Simulation summary

zinc-blende aluminum nitride
functional: PBE
ε(0): 8.7
experiment: AlN (F-43m): static permittivity = 8.07 (film, from the ellipsometric dielectric function)

Hf3SnO8 [Immm]
functional: r²SCAN
ε(0): 21.6
experiment: Hf3SnO8 (alloy, Pbcn): static permittivity = 13 (dielectric measurement)

Na2HgO2 [I4/mmm], +1.6% biaxial strain in the (001) plane
functional: PBE
ε(0): 7.7

quartz-type germanium dioxide
functional: PBE
ε(0): 6.4
experiment: GeO2 (P42/mnm): static permittivity = 14.5 (single crystal, in the basal plane, infrared reflectance)

BaZnF4 (barium zinc fluoride) [Cmc2_1], -0.5% [100] uniaxial strain
functional: r²SCAN
ε(0): 11.9

YScAlN3 [P3m1]
functional: PBE
ε(0): 44.7

rock-salt LiCl [Fm-3m], +2% biaxial strain in the (001) plane
functional: r²SCAN
ε(0): 15.7
experiment: unstrained LiCl (Fm-3m): static permittivity = 11.05 (static)

Mg4SSeTe2 [P-42m], +0.5% biaxial strain parallel to (001)
functional: PBEsol
ε(0): 7.7

CaF2 (calcium fluoride) [Fm-3m], +3% [001] uniaxial strain
functional: PBEsol
ε(0): 8.3
experiment: CaF2 (Fm-3m): static permittivity = 6.8 (at 300 K, by the method of substitution, on single crystals)

α-aluminum hydride, -0.75% biaxial strain parallel to (10-10)
functional: PBEsol
ε(0): 12.6

Al4AsPSb2 [Pm], under 4.5 GPa pressure
functional: PBE
remark: doubtful
ε(0): 12.1

LaYO3 [P3m1], +2% uniaxial strain along [11-20]
functional: PBEsol
ε(0): 22.2
experiment: LaYO3 (Pnma): static permittivity = 29 (film, La2O3 and Y2O3 combined 1:1)